With PBE, we obtain for the (110) surface of thortveitite-type In2Ge2O7 (C2/m) (10.5 Å film) an ionization energy of 7.26 eV.
With PBEsol, we obtain for wurtzite copper monochloride (10-10) (P63mc) (6.4 Å thick) an electron affinity of 3.74 eV.
Calculations on a two-dimensional crystal of PbSb2Te4 with LAK yield an ionization energy of 5.09 eV.
With HSE06, we obtain for the (101) surface plane of ZrO2 (zirconium oxide) (P42/nmc) (14.7 Å thick) a computed smallest direct gap of 5.405 eV. When ZrO2 (tetragonal, P42/nmc) is measured, the smallest direct gap is 5.87 eV (film, nanostructure, 5 nm layers in Al2O3 nanolaminate, Al2O3 absorption subtracted, optical transmission and reflection).
With HSE06@PBE, we obtain for a sheet of InGaSe2 (P63mc) (2 layers) (remark: doubtful) an ionization energy of 5.80 eV.
With HSE03, we obtain for GeSiO4 (001) (P2/c) (7.0 Å thick) an electron affinity of 4.10 eV.
With r²SCAN, we obtain for zircon lutetium vanadate a volume of 12.7 Å³ per atom. As measured, it has a volume of 12.80 Å³/atom (298 K, diffraction).
Calculations on α-sodium aluminum dioxide (ε_biaxial = +1.2%, strain plane (0001) in the ordered-cell basis) with RPBE yield a computed widest gap near the Fermi level of 4.667 eV and a computed gap between filled and empty levels of 4.667 eV.
With r²SCAN, we obtain for PdAl2 (311) (Fm-3m) (7.1 Å thick) a mean distance to the nearest neighbour of 2.485 Å, a distance between the film's outermost nuclei of 5.922 Å and a shortest distance between two atoms of 2.466 Å.
With PBE, we obtain for Sn incorporated on the In sublattice (Sn_In) (site 2 of 2) in In2Ga2AlSb5 (Cm) (1 in every 6 substituted) a lattice constant a of 15.05 Å, a lattice constant b of 4.522 Å, a lattice constant c of 11.08 Å, a mean distance from the doped site to its 4 nearest neighbours of 2.901 Å and a change in volume per atom of 0.912 %.
Calculations on a two-dimensional crystal of SnGeSe3S with PBEsol (remark: doubtful: the gap is so narrow that the bands may be inverted) yield an electron effective mass of 0.37 electron masses.
Calculations on a two-dimensional crystal of Sn2GeSe6 (P-31m) (1 monolayer) with HSE06@PBE yield a computed smallest direct gap of 1.428 eV.
Calculations on Li2NbBiO6 (R-3) with PBE yield a computed smallest direct gap of 1.526 eV.
Calculations on 3C-gallium monophosphide (110) (9.6 Å thick) with PBE+D3 yield an electron affinity of 4.41 eV. Experiment gives it an electron affinity of 3.74 eV ((110) face, photoemission ionisation energy less the band gap).
With PBE0@PBE, we obtain for a two-dimensional crystal of P-aurous bromide (1 monolayer) an ionization energy of 6.25 eV.
With LAK, we obtain for Nb incorporated on the Ta sublattice (Nb_Ta) (site 1 of 3) in TaVN2 (P-6) (doped with 16.7% niobium) a density of states within about 0.4 eV of the Fermi level of 0.199 states/eV per atom.